DFT results

Formula & Space group & System & Theory & Remark & Result & experiment \\
\hline
CuPN2 & I-42d, no. 122 & uniaxially strained by +1.6% along [001] & TPSS & - & calculated smallest direct gap 2.151 eV & - \\
GeSi2 & I-4m2, no. 119 & - & TASK & - & calculated smallest direct gap 1.034 eV & - \\
SeOF2 & Pca21 & - & HSE06+D3(BJ) & - & calculated smallest direct gap 5.592 eV & - \\
GeTe2 & Fdd2 & - & SCAN & - & calculated smallest direct gap 0.903 eV & - \\
gallium antimonide & R-3m, no. 166 & - & mTASK & - & calculated smallest direct gap 0.570 eV & GaSb (zincblende, F-43m): band gap = 0.67 eV (300 K) \\
InGeS & R-3m, no. 166 & - & HSE & - & calculated smallest direct gap 1.045 eV & - \\
BaSr2Pb3S6 & C2/m, no. 12 & using the BaCa2Pb3S6 cell parameters & HSE & - & calculated smallest direct gap 2.450 eV & - \\
Pb2HgSeS2 & C2/c, no. 15 & - & CAM-B3LYP & - & calculated smallest direct gap 3.405 eV & - \\
LiHg2AlSe4 & I-4, no. 82 & +3% equibiaxial strain in (110), other strain components zero & r²SCAN & - & calculated smallest direct gap 1.117 eV & - \\
LiSb3O4F2 & Amm2 & - & LDA & - & calculated smallest direct gap 2.490 eV & - \\
ScGa2AlN4 & P3m1, no. 156 & (0001) plane strained biaxially by -4.5% & DD-RSH-CAM & - & calculated smallest direct gap 4.276 eV & - \\
In5AlP4As2 & P3m1, no. 156 & (0001) plane strained biaxially by +1.6% & GGA-PBEsol & - & calculated smallest direct gap 0.400 eV & - \\
silver carbonate & P2_1/m, no. 11 & (010) plane strained biaxially by -0.75% & LDA & - & calculated smallest direct gap 1.068 eV & - \\
TiPtO4 & I41md & - & vdW-DF-C09 & - & calculated smallest direct gap 0.614 eV & - \\
CsRb2MgCl5 & Immm & - & AM05 & - & calculated smallest direct gap 4.789 eV & - \\
BaSr2CaTe4 & P2/m, no. 10 & - & DD-r²SCANH & - & calculated smallest direct gap 2.941 eV & - \\
CdZn3Se4 & R3m & +2.4% biaxial strain in the (11-20) plane & evGW0@r²SCAN & - & calculated smallest direct gap 1.810 eV & CdZn3Se4 (alloy, F-43m): band gap = 2.46 eV (film, 15 K, photoluminescence) \\
Al2BAs2Sb & Imm2, no. 44 & using the Ga2BAs2Sb cell parameters & r²SCAN & - & calculated smallest direct gap 1.688 eV & - \\
NbIrSi & F-43m & - & r²SCAN+SOC & - & calculated smallest direct gap 1.145 eV & - \\
CdHe2HfF6 & Fm-3m, no. 225 & - & HSE & - & calculated smallest direct gap 8.836 eV; shear modulus (Hill average) 23.76 GPa; Young's modulus (Hill average) 64.07 GPa; elastic constant C11 154.8 GPa; elastic constant C12 28.15 GPa; elastic constant C44 10.56 GPa & - \\
Ga2Al2As3Sb & Cmm2 & +1% uniaxial strain along [010] & HSE & - & calculated smallest direct gap 1.096 eV; energy relative to the unstrained cell 0.811 meV/atom; uniaxial stress, positive in tension 1.058 GPa & - \\
beryllium telluride & F-43m, no. 216 & uniaxially strained by +1.5% along [001] & N12-SX & - & calculated smallest direct gap 4.388 eV & unstrained BeTe (F-43m): smallest direct gap = 4.2 eV \\
wurtzite zinc telluride & - & - & HSE & - & calculated smallest direct gap 2.265 eV & ZnTe (P63mc): band gap = 2.3 eV (nanostructure, micro-photoluminescence of single nanowires at room temperature) \\
Ag2CdSiSSe3 & Cm & +2% biaxial strain in the (001) plane, other dimensions held & LDA & doubtful: the gap is so narrow that the bands may be crossed or inverted & calculated smallest direct gap 0.250 eV & - \\
CaBiPO6 & P312, no. 149 & - & HSE & - & calculated smallest direct gap 3.284 eV & - \\
PNO2F6 & Cmmm & at 1 GPa & HSE06+D3 & - & calculated smallest direct gap 5.475 eV & - \\
CuIn2PSe2 & I-4m2, no. 119 & pressurized to 8 GPa & GW (G₀W₀@HSE06) & - & calculated smallest direct gap 0.888 eV & - \\
SrGa2P2 & R-3m, no. 166 & - & r²SCAN & - & calculated smallest direct gap 0.693 eV & - \\
Y2AlN3 & Immm & +0.8% biaxial strain in the (010) plane & HISS & - & calculated smallest direct gap 2.911 eV & - \\
yttrium fluoroselenide & P4/nmm, no. 129 & - & HSE & - & calculated smallest direct gap 2.365 eV & - \\
ZnGa2GeN4 & I-42m, no. 121 & - & evGW0@PBEsol & - & calculated smallest direct gap 3.133 eV & ZnGa2GeN4 (alloy, P63mc): band gap = 3.02 eV \\
BaSrSn2S4 & P2/m & on the lattice of BaSrSn2Se4 & DD-r²SCANH & - & calculated smallest direct gap 2.250 eV & - \\